With DFT (r2SCAN), we obtain for FrPtCl5F (space group Cm, No. 8) a volume of 28 Å^3/atom.
As measured, AgInO2 (R-3m) has a volume of 14.63 Å³/atom (diffraction). Calculations on 3R-silver indium oxide with DFT (r2SCAN) yield a volume of 15 Å^3/atom.